Computed values

DFT (r2SCAN) run on HgGeO3 in R32, #155, under 12 GPa (remark: doubtful: the gap is so narrow that the bands may be crossed or inverted) finished: computed min. direct gap = 0.288 eV
DFT-PBEsol run on Mn3Ni2AgP3 in Amm2, #38, biaxially strained by -0.8% in the (001) plane finished: total magnetic moment per atom = 0.69 μB per atom
DFT-PBE run on KYHf2O6 in Amm2, #38 finished: directional harmonic mean hole mass ⟨1/mh*⟩⁻¹ = 1.652 m0
DFT-PBEsol run on CdMnTe2 in Cm, #8, biaxially strained by -1.5% in the (001) plane (remark: doubtful) finished: directional harmonic mean hole mass ⟨1/mh*⟩⁻¹ = 0.330 m0
DFT (r2SCAN) run on L12 PtNi3 finished: total magnetic moment per atom = 0.71 μB per atom; vs experiment: saturation moment per atom 0.415 μB (Cu3Au type, 0 K, ordered state)
DFT (LDA) run on MnCo in P-6m2, #187, lattice parameters set to TiCo values finished: near-Fermi-level density of states (DOS, window half-width ≈ 0.2 eV) = 1.806 states/eV per atom, average vF = 1.743 10⁵ m/s, spin polarisation near the Fermi level = 8.86 %, maximum site-projected spin moment = 2.471 μ_B
EAM (force field) run on L10 NiFe, biaxially strained by +1% in the (001) plane finished: V/N = 10.4 Å³/atom; vs experiment: unstrained NiFe (P4/mmm): volume 11.49 Å³/atom (diffraction)
RPBE run on Li2AgAl in Fm-3m, #225 (remark: without LO-TO splitting) finished: maximum zone-center phonon frequency (no LO-TO splitting) = 381 cm^-1
Tersoff (force field) run on GeSi7 in R3, -0.5% biaxial strain in the (0001) plane finished: E_strain = 0.472 meV atom⁻¹, direction-averaged in-plane stress σip (positive for tension) = -0.809 GPa
DFT (r2SCAN) run on indium(III) fluoride in Pm-3m, #221 finished: V/N = 17.7 Å³/atom; vs experiment: InF3 (R-3c): volume 15.19 Å³/atom (diffraction)
DFT-PBEsol run on LuRuB in P-62m, #189, biaxially strained by -1% in the (0001) plane finished: a-axis length = 6.490 angstrom, c lattice constant = 3.345 angstrom, crystallographic density Dx = 11.71 g cm⁻³, mean nearest-neighbour (NN) spacing = 2.445 angstrom, minimum distance from Ru to its nearest neighbors = 2.315 angstrom, maximum first-shell Ru–neighbour separation r_max = 2.847 angstrom
RPBE run on Hf2Zr3C5 in R-3m, -1% biaxial strain in the (10-10) plane finished: near-Fermi-level density of states (DOS, window half-width ≈ 0.2 eV) = 0.146 states/eV per atom
DFT-PBE run on ordered Hf0.5Zr0.5O2 in Pc, #7, biaxially strained by +3% in the (001) plane finished: computed energy gap = 3.65 eV
PET-OMAD-S (machine-learned potential) run on Sc2In3Al3N8 in Cmm2, #35 (remark: without LO-TO splitting) finished: maximum zone-center phonon frequency (no LO-TO splitting) = 692 cm^-1
AM05 run on B20 cobalt monosilicide finished: V/N = 10.5 Å³/atom
DFT (LDA) run on PTO in R3m, #160 finished: energy difference ΔE with respect to the Pm-3m phase = -13.79 meV atom⁻¹